vdW-DF-cx gives Bi4Ge3O12 in I-43d a C<sub>33</sub> of 120 GPa, a C<sub>44</sub> of 41.9 GPa and a C<sub>66</sub> of 41.9 GPa. Measurements on it find a C44 of 43.6 GPa (single crystal, 298 K). r²SCAN+D3 predicts that rock-salt LiBr in Fm-3m has a C<sub>33</sub> of 54.7 GPa, a C<sub>44</sub> of 22.6 GPa and a C<sub>66</sub> of 22.6 GPa. In experiments on it, the C44 is 19.3 GPa (rocksalt). r2SCAN meta-GGA gives AlB2-type ScB<sub>2</sub> a C<sub>33</sub> of 397 GPa, a C<sub>44</sub> of 189 GPa and a C<sub>66</sub> of 234 GPa. optB88-vdW gives alpha-Zr in P63/mmc a C<sub>33</sub> of 165 GPa, a C<sub>44</sub> of 22.4 GPa and a C<sub>66</sub> of 38.6 GPa. In experiments on Zr (P63/mmc), the C33 is 165.17 GPa (hcp, single crystal, 298 K), the C44 is 32 GPa (hexagonal, single crystal, 293 K) and the C66 is 43.2 GPa (α, single crystal, 73 K). DFT-LDA predicts that cubic BaZrO3 in Pm-3m has a C<sub>33</sub> of 351 GPa, a C<sub>44</sub> of 88.0 GPa and a C<sub>66</sub> of 88.0 GPa. revPBE predicts that YNi<sub>2</sub>B<sub>2</sub>C in I4/mmm, #139 has a C<sub>33</sub> of 260 GPa, a C<sub>44</sub> of 59.5 GPa and a C<sub>66</sub> of 122 GPa. When YNi2B2C (I4/mmm) is measured, the C33 is 256.1 GPa (77 K, ultrasonic phase method), the C44 is 67 GPa (300 K, time of flight) and the C66 is 143 GPa (single crystal, 300 K, ultrasonic time of flight). BEEF-vdW gives ReB<sub>4</sub> in P6<sub>3</sub>/mmc, #194 a C<sub>33</sub> of 996 GPa, a C<sub>44</sub> of 170 GPa and a C<sub>66</sub> of 222 GPa. AM05 gives ErPdSb in F-43m a C<sub>33</sub> of 164 GPa, a C<sub>44</sub> of 54.9 GPa and a C<sub>66</sub> of 54.9 GPa. PBE0 predicts that ZnWO4 in P2/c has a C<sub>33</sub> of 298 GPa, a C<sub>44</sub> of 63.7 GPa and a C<sub>66</sub> of 17.5 GPa. RPBE gives monoclinic Cu<sub>2</sub>GeS<sub>3</sub> in Cc, #9 a C<sub>33</sub> of 114 GPa, a C<sub>44</sub> of 26.3 GPa and a C<sub>66</sub> of 36.3 GPa. DFT (PBEsol) predicts that α-Mn<sub>3</sub>O<sub>4</sub> has a C<sub>33</sub> of 150 GPa, a C<sub>44</sub> of 40.7 GPa and a C<sub>66</sub> of 26.3 GPa. revTPSS predicts that YAlO<sub>3</sub> in Pnma, #62 has a C<sub>33</sub> of 365 GPa, a C<sub>44</sub> of 139 GPa and a C<sub>66</sub> of 161 GPa. vdW-DF2 gives double hexagonal close-packed La a C<sub>33</sub> of 50.6 GPa, a C<sub>44</sub> of 12.7 GPa and a C<sub>66</sub> of 12.9 GPa. DFT (PBEsol) gives K<sub>2</sub>Mg(CO<sub>3</sub>)<sub>2</sub> in R-3m, #166 a C<sub>33</sub> of 57.1 GPa, a C<sub>44</sub> of 10.6 GPa and a C<sub>66</sub> of 57.3 GPa. vdW-DF3-opt2 gives Ca<sub>3</sub>Ga<sub>3</sub>TaSi<sub>2</sub>O<sub>14</sub> in P321, #150 a C<sub>33</sub> of 218 GPa, a C<sub>44</sub> of 29.1 GPa and a C<sub>66</sub> of 38.5 GPa. In experiments on it, the C33 is 218.3 GPa (4.2 K, ultrasonic pulse-echo), the C44 is 39.02 GPa (4.2 K, ultrasonic pulse-echo) and the C66 is 40.6 GPa (impedance and pulse-echo). HSE06+D3 gives CrOCl in Pmmn, #59 a C<sub>33</sub> of 32.9 GPa, a C<sub>44</sub> of 14.5 GPa and a C<sub>66</sub> of 65.6 GPa. HSE06 hybrid DFT predicts that K2SO4 in Pnma has a C<sub>33</sub> of 49.2 GPa, a C<sub>44</sub> of 7.6 GPa and a C<sub>66</sub> of 17.6 GPa. AM05 predicts that InVO<sub>4</sub> in Cmcm, #63 has a C<sub>33</sub> of 139 GPa, a C<sub>44</sub> of 44.5 GPa and a C<sub>66</sub> of 35.1 GPa. r²SCAN+rVV10 gives Pb<sub>5</sub>Ge<sub>3</sub>O<sub>11</sub> in P3, #143 a C<sub>33</sub> of 99.5 GPa, a C<sub>44</sub> of 22.2 GPa and a C<sub>66</sub> of 22.7 GPa. In experiments on Pb5Ge3O11 (P3), the C33 is 93 GPa (298 K, ultrasonic pulse superposition), the C44 is 22.3 GPa (298 K, ultrasonic) and the C66 is 21.1 GPa (298 K, ultrasonic). r2SCAN meta-GGA predicts that LiN3 in C2/m has a C<sub>33</sub> of 151 GPa, a C<sub>44</sub> of 3.3 GPa and a C<sub>66</sub> of 21.7 GPa. DFT (PBEsol) predicts that marcasite-type FeSe<sub>2</sub> in Pnnm, #58 has a C<sub>33</sub> of 263 GPa, a C<sub>44</sub> of 76.4 GPa and a C<sub>66</sub> of 130 GPa. PBE+D3 predicts that rock-salt MgO has a C<sub>33</sub> of 302 GPa, a C<sub>44</sub> of 146 GPa and a C<sub>66</sub> of 146 GPa. Experimentally, MgO (Fm-3m) has a C44 of 156.13 GPa (single crystal, 298 K). LAK predicts that rock-salt YbTe has a C<sub>33</sub> of 99.2 GPa, a C<sub>44</sub> of 22.7 GPa and a C<sub>66</sub> of 22.7 GPa. vdW-DF-cx gives La<sub>2</sub>Zr<sub>2</sub>O<sub>7</sub> pyrochlore a C<sub>33</sub> of 275 GPa, a C<sub>44</sub> of 91.0 GPa and a C<sub>66</sub> of 91.0 GPa.